First-principles data

At the PET-OMAD-S (machine-learned potential) level, orthorhombic Zr<sub>8</sub>Rh<sub>2</sub>CuAg intermetallic (Pmmm, no. 47) (1 + 1 superlattice) shows an incompressibility of 122 GPa.

According to PET-OMat-S (machine-learned potential), orthorhombic GaAlCoIr<sub>2</sub>FeMn<sub>2</sub> (Pmm2, no. 25) (1 + 1 superlattice) has an incompressibility of 186 GPa.

According to SevenNet-0 (machine-learned potential), ScInN2 (P-4m2) (1 + 1 superlattice) has an incompressibility of 129 GPa.

At the HISS level, MgZnS2 (P3m1) (3 + 3 superlattice) shows an incompressibility of 70 GPa.

At the GGA-PBEsol level, SnGeS4 (I-4) (1 + 1 superlattice) shows an incompressibility of 17 GPa.

At the r²SCAN level, cubic MgNbCo<sub>2</sub> intermetallic (Fm-3m, no. 225) shows an incompressibility of 157 GPa.

According to GGA-PBEsol, monoclinic Sn<sub>4</sub>Ca<sub>2</sub>Se<sub>3</sub>S<sub>3</sub> (P2/m, no. 10) (1 + 1 superlattice) has an incompressibility of 57 GPa.

At the GGA-PBEsol level, LaYCd6 (P4/nmm) (2 + 2 superlattice) shows an incompressibility of 65 GPa.

At the SevenNet-l3i5 (machine-learned potential) level, tetragonal Pt<sub>4</sub>CuAuIn<sub>2</sub> intermetallic (P4/nmm, no. 129) (2 + 2 superlattice) shows an incompressibility of 169 GPa.

At the r²SCAN level, RuO2 (P42/mnm) shows an incompressibility of 284 GPa. As measured, RuO2 (P42/mnm) has a bulk modulus of 270 GPa (single crystal, high-pressure single-crystal X-ray diffraction).

At the GGA-PBEsol level, fluorite-type SnO<sub>2</sub> (Fm-3m, no. 225) shows an incompressibility of 208 GPa. When SnO2 (cassiterite (rutile structure), P42/mnm) is measured, the bulk modulus is 212.3 GPa (298 K, adiabatic).

At the GGA-PBEsol level, Au2InSn (P-6m2) (3 + 3 superlattice) (remark: doubtful: differences from other cells or methods may come from unequal k-meshes, smearings or other settings) shows an incompressibility of 90 GPa.

At the SevenNet-l3i5 (machine-learned potential) level, rhombohedral Hf<sub>3</sub>N (hafnium nitride) (R-3c, no. 167) shows an incompressibility of 136 GPa.

According to GGA-PBEsol, monoclinic AuAgSr<sub>4</sub>O<sub>4</sub>F<sub>2</sub> (C2/m, no. 12) has an incompressibility of 58 GPa.

According to PET-MAD-S 1.6 (machine-learned potential), rhombohedral ordered Ta<sub>1.5</sub>Nb<sub>1.5</sub>Te (R-3, no. 148) (2 + 2 superlattice) has an incompressibility of 167 GPa.

According to HSE, AlB2-type LuB2 (P6/mmm) has an incompressibility of 183 GPa.

At the MACE-MPA-0 (machine-learned potential) level, HfZrInN (P2/c) (2 + 2 superlattice) shows an incompressibility of 136 GPa.

According to PET-OMat-S (machine-learned potential), monoclinic Hf<sub>2</sub>Ta<sub>2</sub>InGa intermetallic (P2/m, no. 10) (1 + 1 superlattice) has an incompressibility of 131 GPa.

At the PET-OMat-S (machine-learned potential) level, tetragonal MnAg<sub>4</sub>ZnAl<sub>2</sub> intermetallic (P4/mmm, no. 123) shows an incompressibility of 93 GPa.

According to HSE, bcc Mo has an incompressibility of 288 GPa. Experiment gives Mo (Im-3m) a bulk modulus of 262 GPa (bcc, 298 K, from elastic constants).

According to GGA-PBEsol, orthorhombic NbVFe intermetallic (Pmmn, no. 59) (2 + 2 superlattice) has an incompressibility of 223 GPa.

According to SevenNet-0 (machine-learned potential), orthorhombic VNbZr<sub>2</sub>C<sub>2</sub>N<sub>2</sub> (Pmm2, no. 25) (1 + 1 superlattice) has an incompressibility of 261 GPa.

According to PET-OMAD-S (machine-learned potential), monoclinic Au<sub>2</sub>Li<sub>2</sub>SeS (C2/m, no. 12) (2 + 2 superlattice) has an incompressibility of 27 GPa.

According to GGA-PBEsol, monoclinic BaSiGe (P2/m, no. 10) (1 + 1 superlattice) has an incompressibility of 51 GPa.